DFT results

BaCuSn (P-6m2) | GGA-PBEsol | Debye characteristic temperature from elastic data 171.4 K
Pb2Ge7Si3 (P3m1) | HISS | mean atomic volume 24 Å³ per atom
Zr2S (P-3m1) | mBEEF | E_form -1.2 eV atom⁻¹
Ag4SiGeS6 (Cm) | HISS | computed band-gap energy 1.6 eV
Ba2AgCuTe2F2 (P-4m2), at 2 GPa | DFT-LDA | mean atomic volume 21 Å³ per atom
Ag2AlSn (P4/mmm) | MACE-MPA-0 (machine-learned potential) | mean atomic volume 20 Å³ per atom
ordered HgSe0.8Te0.2 (R3m), under uniaxial strain of +1.2% in the [0001] direction | GGA-PBEsol | mean atomic volume 30 Å³ per atom
FrNa2AsS4 (I-42m), +0.75% biaxial strain in the (100) plane | GGA-PBEsol | elastic strain energy 0.360 meV atom⁻¹ | average in-plane normal stress (+ tensile, − compressive) 0.276 GPa
InAlPAs (R3m) | GGA-PBEsol | elastic constant C33 131.1 GPa | elastic constant C44 30.77 GPa | Hill-averaged Poisson ratio 0.283 | Vickers hardness (empirical model) 5.309 GPa | longitudinal sound velocity vl (polycrystalline) 5.218 km s⁻¹ | isotropic aggregate VS 2.871 km s⁻¹
antiperovskite Ba3SnO | r²SCAN | mean atomic volume 33 Å³ per atom; vs lab value: volume = 32.34 Å³/atom (diffraction)
Ca2CuO2Br (R-3m), same cell size and shape as Ca2CuO2Cl | LDA+U | computed direct band gap 3.330 eV
Ti3Hf (P63/mmc) | PET-MAD-S 1.6 (machine-learned potential) | E_form 0.0 eV atom⁻¹
VWO5 (Amm2) | SCAN | magnetic moment per atom 0.1 μB per atom
Ti4NbCo (P4/mmm), +2.25% [001]/[100] shear strain | GGA-PBEsol | computed band-gap energy 0.0 eV
ordered In0.75Al0.25P0.75As0.25 (Amm2), under biaxial strain of +2.4% in the (010) plane, other dimensions fixed | r²SCAN+D3(BJ)-ATM (remark: doubtful) | average ε∞ 9.705 | polarization-averaged long-wavelength refractive index 3.115
In2NAs (Pmc2_1) | r²SCAN+SOC (remark: doubtful: it includes the strain energy of another functional's geometry) | E_form -0.1 eV atom⁻¹